TiPd2Zn in P4/mmm, (110)-oriented surface, 4.6 Å film
functional: GGA-PBE
work function: 3.90 eV

hexagonal VB2, (11-20)-oriented surface, 4.5 Å film
functional: MS2
work function: 5.32 eV
measured: VB2 (P6/mmm): work function = 3.88 eV (probably effective work function, type uncertain, thermionic emission)

TiSi2, (001) film, about 7 Å thick
functional: GGA-PBEsol
work function: 4.49 eV

HfZr2CN2 in Immm, (010)-oriented surface, 4.6 Å film
functional: GGA-PBE
work function: 2.49 eV

VO2(R), (001)-oriented surface, 5.7 Å film
functional: GGA-PBEsol
work function: 4.93 eV
measured: VO2 (P21/c): work function = 4.81 eV

pyrite PdSe2, (001)-oriented surface, 12.5 Å film
functional: GGA-PBEsol
work function: 4.91 eV
measured: PdSe2 (puckered pentagonal layered, Pbca): work function = 4.88 eV (film, 20 layers, Kelvin probe force microscopy)

AgCrS2 in R3m, (11-20)-oriented surface, 3.5 Å film
functional: GGA-PBEsol
work function: 4.84 eV

TaS2, sheet
functional: WC
work function: 5.11 eV

AgCuNiSn, (110) film, about 9 Å thick, with In for the outermost Sn
functional: r2SCAN+SOC
work function: 4.49 eV

WSe2, neutral W vacancy defect (VW) in a sheet, 36-atom cell
functional: GGA-PBEsol
work function: 4.85 eV

L10 NiFe in P4/mmm, (110) surface, 7.0 Å film
functional: DFT-LDA
work function: 4.68 eV

Ta2NbC3 in Immm, (010)-oriented surface, 4.5 Å film
functional: DFT-LDA
work function: 3.78 eV

FeSi-type OsSi in P213, (001)-oriented surface, 9.5 Å film
functional: GGA-PBEsol
work function: 4.93 eV

η-AuSn4 in Ccce, (001) surface, 13.0 Å film
functional: r²SCAN
work function: 4.26 eV

orthorhombic NiSi in Pnma, (010)-oriented surface, 10.2 Å film
functional: GGA-PBE
work function: 4.80 eV
measured: NiSi (Pnma): work function = 4.84 eV

PbCdTe2 in Pmn21, (100)-oriented surface, 6.8 Å film
functional: GGA-PBE
work function: 4.78 eV